Hf4SnS6Se4 in P3m1; BEEF-vdW; mean atomic volume 25.8 Å³/atom
ordered Sn0.5Ge0.5O2 in I41md; vdW-DF3-opt1; mean atomic volume 10.9 Å³/atom
ScCuSSe in C2/m; optB88-vdW (remark: doubtful: it includes the strain energy of another functional's geometry); formation enthalpy -1.32 eV per atom
PtCu3 in Pm-3m, at 3 GPa; DFT (r2SCAN); cell length a 3.665 Å; mass density 13.01 g/cm³; average nearest-neighbor distance 2.592 Å; average distance from the Pt site to its 12 nearest neighbors 2.592 Å; vs expt.: PtCu3 (cP4, Pm-3m) at ambient pressure: a = 3.68 Å
MgYAg2 in P4/mmm; DFT (PBEsol); calculated electronic band gap 0.00 eV
Fe2Pd2Al in R-3m; hybrid DFT (HSE06); density of electronic states g(E) within roughly 0.2 eV on either side of the Fermi level 0.427 states/eV per atom; DOS spin polarization near E_F -51.85 %; stiffness matrix element C11 218.3 GPa; stiffness matrix element C12 108.3 GPa; stiffness matrix element C13 89.40 GPa; stiffness matrix element C33 206.3 GPa
ordered Hg0.4Zn0.6S0.4Te0.6 in Imm2; DFT (PBEsol) (remark: without LO-TO splitting); highest optical phonon frequency at Γ 267 cm-1
ordered PtIn0.25Ga0.75Ge in P-43m; DFT (LDA); density of electronic states g(E) within roughly 0.4 eV on either side of the Fermi level 0.324 states/eV per atom
BeZn3Te4 in P-43m, +3% biaxial strain in the (001) plane, other dimensions held; DFT (PBEsol); ε_s 11.5
ordered Hf0.75Ti0.25N in P4/mmm; mBEEF; formation enthalpy -1.81 eV per atom
NbAuAl2 in P4/mmm, -1% biaxial strain in the (100) plane; r²SCAN+SOC; density of electronic states g(E) within roughly 0.2 eV on either side of the Fermi level 0.322 states/eV per atom; avg. Fermi velocity v_F 4.918 10⁵ m/s; energy relative to the unstrained structure 2.406 meV/atom; average in-plane normal stress (+ tensile, − compressive) -2.433 GPa
PtPdIn in C2/m, +1.8% shear strain between [010] and [001]; hybrid DFT (HSE06); calculated electronic band gap 0.00 eV
In3As2Sb in Imm2; revTPSS (remark: doubtful: it includes the strain energy of another functional's geometry); formation enthalpy -0.11 eV per atom
LaScGe2 in Amm2; AM05; density of electronic states g(E) within roughly 0.2 eV on either side of the Fermi level 0.754 states/eV per atom; avg. Fermi velocity v_F 2.967 10⁵ m/s
Ca3VO4 in P2/c; hybrid DFT (HSE06); net magnetic moment μ 0.00 μB per atom
Y2IrNi3 in R-3m; DFT (PBEsol); bulk resistivity at room temperature 38.7 μΩ-cm
SnH3Cl in Cmc21, at 4 GPa; HSE06+D3; calculated minimum direct band gap 5.583 eV
Mg2TiZn6 in P6/mmm; hybrid DFT (HSE06); formation enthalpy -0.10 eV per atom
TiSi3C4 in R3m; DFT (r2SCAN); mean atomic volume 11.0 Å³/atom
ordered Ba0.5Ca0.5AgZn in P-3m1; hybrid DFT (HSE06); lowest Γ-point phonon frequency excluding acoustic modes (imaginary reported as negative) 57.25 cm-1
Ca2PdRh in Fm-3m, on the lattice of Ca2PdAu; DFT (r2SCAN); e-ph coupling constant 0.128; 300 K electron mean free path 23.86 nm
LaYCu2Ga6 in Amm2; hybrid DFT (HSE06) (remark: without LO-TO splitting); highest optical phonon frequency at Γ 253 cm-1
beta-GaSe in P63/mmc; rVV10; mean atomic volume 25.7 Å³/atom; vs expt.: volume 24.24 Å³/atom (diffraction)
In2Sc2Zr in I4/mmm; AM05; formation enthalpy -0.16 eV per atom
ordered In0.2Ga0.8As0.4Sb0.6 in R3m, -1.5% uniaxial strain along [0001]; DFT (PBEsol) (remark: without LO-TO splitting); highest optical phonon frequency at Γ 254 cm-1
NiCN2 in R-3m, -4.5% biaxial strain in the (0001) plane; hybrid DFT (HSE06); strain perpendicular to the (0001) plane 1.962 %
CsRb3Sr2Ca2As4 in Fmm2, at 1 GPa; DFT (r2SCAN); first-shell Rb bond distance (max.) 3.440 Å; relative change in volume ΔV/V_0 -4.253 %
BeCuF4 in P21/c; hybrid DFT (HSE06) (remark: doubtful: two programs disagree under PBEsol); calculated electronic band gap 4.75 eV
Ru2NiGa in P4/mmm; PBEsol+SOC; density of electronic states g(E) within roughly 0.2 eV on either side of the Fermi level 0.961 states/eV per atom
ordered LiHgP0.5Sb0.5 in R3m, -1% uniaxial strain along [1-100]; PET-MAD-S 1.6 (machine-learned potential); lowest Γ-point phonon frequency excluding acoustic modes (imaginary reported as negative) 22.89 cm-1
SbAsTe3 in Cm; r²SCAN+D3(BJ); avg. 1NN shell distance (Sb site) 2.991 Å
Nb3Au2 in I4/mmm; PET-OMat-S (machine-learned potential); lowest Γ-point phonon frequency excluding acoustic modes (imaginary reported as negative) 82.29 cm-1